r²SCAN predicts that NpRb2O4 (I4/mmm) has a ρ of 6.02 g/cm^3, a formation energy with respect to competing phases of -130 meV per atom and a cohesive energy of the solid of 5.17 eV atom⁻¹.
r2SCAN+U gives Sr2CrO3 (Imm2) a maximum local magnetic moment of 2.78 μ_B, a volume magnetization μ0M of 0.00 T and an energy by which FM order is favored over the best competing order of -232 meV per magnetic atom.
HSE06 gives CuSrSF (Cmcm) a theoretical direct gap Eg^dir of 2.16 eV. Measurements on CuSrSF (P4/nmm) find a band gap of 3.1 eV.
PBE predicts that B2 GaNi has a bulk elastic modulus of 154 GPa.